Formula, Space group, measured, Functional, Remark, Heat of formation [eV atom⁻¹]
MgAgAs-type LuNiSb, -, -, SCAN, doubtful: it includes the strain energy of another functional's geometry, -0.98
CdBr3, "C2, #5", -, LDA, doubtful: it includes the strain energy of another functional's geometry, -0.87
Ni3Sn-type lanthanum trialuminide, -, "formation enthalpy = -176 kJ/mol, or -0.456 eV/atom (powder, direct calorimetry)", vdW-DF2, -, -0.51
Fr3Cs3H2F4, C2/m, -, r2SCAN, -, -1.95
Ca2MgSe3, Cc, -, vdW-DF-cx, -, -1.65
SrPd4Ag, "F-43m, #216", -, PET-OMAD-S (machine-learned potential), -, -0.29
Mg4ZnCdO6, "C2/m, #12", -, rev-vdW-DF2, doubtful: it includes the strain energy of another functional's geometry, -2.38
Ca2MgNP, "P4/mmm, #123", -, PBEsol, -, -1.00
KLaCs2I6, "R3, #146", -, PBEsol, -, -1.71
rhombohedral lanthanum gallate, "R-3c, #167", -, PBEsol, -, -2.77
Ti2NAs, "R3m, #160", -, vdW-DF3-opt1, -, -1.44
V3C4, "Immm, #71", -, r2SCAN, doubtful: the cell's symmetry or starting geometry may have kept it from a lower structure, 0.33